Simulation summary

We ran DFT-PBEsol on the (100) surface of monoclinic InGaO3 (d_slab = 19.1 Å) and found that its ionization potential is 6.69 eV.
We ran DFT-r2SCAN on the (010) surface of Zn2CdHg3Te6 (Cm, no. 8) (d_slab = 13.4 Å) and found that its ionization potential is 5.35 eV.
We ran DFT-PBE on the (11-20) surface of ordered Sn0.25Ge0.75 (P3m1, no. 156) (H-terminated 4.2 Å slab) and found that its ionization potential is 5.37 eV.
When the (110) surface of SnS2 (I-42d) (10.8 Å film) is calculated with DFT-PBE, the ionization potential is 6.57 eV. When SnS2 (P-3m1) is measured, the ionisation energy is 6.44 eV (single crystal, 300 K, slight surface contamination, possible band bending, XPS).
When a free-standing 2D crystal of PbSe (Cmcm, no. 63) (4 layers thick) is calculated with DFT-PBE, the ionization potential is 4.41 eV.
When the (101) surface of ZnGa2S4 (I-42m, no. 121) (d_slab = 18.6 Å) is calculated with HSE06@PBE, the ionization potential is 7.07 eV.
We ran r2SCAN+D3(BJ) on a free-standing 2D crystal of ordered GaTe0.5Se0.5 (P3m1, no. 156) (3 layers thick) (remark: doubtful) and found that its ionization potential is 5.43 eV.
We ran HSE06@PBE on the (001) surface of rock-salt NaCl (Fm-3m) (5.6 Å film) and found that its ionization potential is 7.85 eV. In the lab, NaCl (Fm-3m) shows an ionisation energy of 8.54 eV (photoelectric threshold).
We ran DFT (LDA) on the (11-20) surface of 9R-ZnS (R3m, no. 160) (d_slab = 5.6 Å) and found that its ionization potential is 6.32 eV. Experimentally, ZnS (phase not stated) has an ionisation energy of 7.5 eV (photothreshold).
When the (110) surface of zinc-blende GaSb (F-43m) (8.8 Å film) is calculated with DFT-PBE, the ionization potential is 4.53 eV. When it is measured, the ionisation energy is 4.91 eV ((110) face).
We ran DFT-PBE on the (11-20) surface of CuPt-ordered GaP0.5As0.5 (d_slab = 8.0 Å) and found that its ionization potential is 5.15 eV.
When the (11-20) surface of Mg3P2 (P-3m1, no. 164) (d_slab = 8.3 Å) is calculated with LAK, the ionization potential is 4.59 eV.
We ran DFT-PBEsol on the (11-20) surface of Ga2AlPAs2 (P3m1) (6.0 Å film) and found that its ionization potential is 5.28 eV.
When the (11-20) surface of CuPt-ordered In0.5Ga0.5As (R3m, no. 160) (d_slab = 4.2 Å) is calculated with SCAN, the ionization potential is 5.34 eV.
We ran DFT-PBEsol on the (010) surface of NbVO5 (Cm) (7.4 Å film) and found that its ionization potential is 6.96 eV.
When the (11-20) surface of ordered Hg0.5Cd0.5Se (P3m1, no. 156) (d_slab = 8.8 Å) is calculated with DFT-PBE, the ionization potential is 5.65 eV.
When the (11-20) surface of Cd2HgS2Se (P3m1, no. 156) (d_slab = 8.5 Å) is calculated with DFT-PBEsol, the ionization potential is 5.81 eV.
We ran DFT-PBEsol on the (11-20) surface of GaAlNAs (P3m1) (3.5 Å film) and found that its ionization potential is 5.39 eV.
When the (11-20) surface of LiAlS2 (R3m, no. 160) (d_slab = 9.5 Å) is calculated with DFT-PBE, the ionization potential is 5.94 eV.
We ran DFT-PBEsol on the (11-20) surface of Sr2NI (R-3m, no. 166) (d_slab = 7.9 Å) and found that its ionization potential is 2.90 eV.
We ran DFT-PBEsol on the (100) surface of double perovskite LiSr2ReO6 (I4/m, no. 87) (d_slab = 5.5 Å) and found that its ionization potential is 5.10 eV.
We ran HSE06@PBE on a free-standing 2D crystal of BiSbSeTe2 (C2/m, no. 12) (2 layers thick) and found that its ionization potential is 4.99 eV.
We ran DFT (LDA) on the (10-10) surface of MgS (P63mc) (10.3 Å film) and found that its ionization potential is 6.26 eV.
We ran WC on the (11-20) surface of InAl2As3 (P3m1, no. 156) (d_slab = 4.1 Å) and found that its ionization potential is 5.41 eV.
When a free-standing 2D crystal of WO2Br2 (Pmma, no. 51) (2 layers thick) is calculated with rev-vdW-DF2, the ionization potential is 6.90 eV.
We ran HSE06@PBE on the (10-10) surface of wurtzite AlN (d_slab = 8.1 Å) and found that its ionization potential is 6.57 eV. Experiment gives AlN (P63mc) an ionisation energy of 9.5 eV (air-exposed epitaxial film, unchanged after sputter and anneal, synchrotron ARUPS).
We ran DFT-PBE on the (110) surface of rock-salt SrO (d_slab = 5.4 Å) and found that its ionization potential is 2.77 eV.
We ran PBE+D3 on the (100) surface of AlB2N2P (Imm2, no. 44) (d_slab = 5.1 Å) and found that its ionization potential is 5.17 eV.
We ran DFT-PBEsol on the (010) surface of SrCaCd4Sb4 (C2/m, no. 12) (d_slab = 9.4 Å) and found that its ionization potential is 4.06 eV.
When a sheet of InTe (P63/mmc) (3 layers) is calculated with PBE+D3(BJ), the ionization potential is 4.88 eV.
When the (001) surface of rutile-type ZrO2 (d_slab = 8.1 Å) is calculated with HSE06@PBE, the ionization potential is 6.39 eV.
We ran r2SCAN+rVV10 on a thin film exposing the (001) face of MgO (thickness ≈ 8 Å) and found that its ionization potential is 5.48 eV.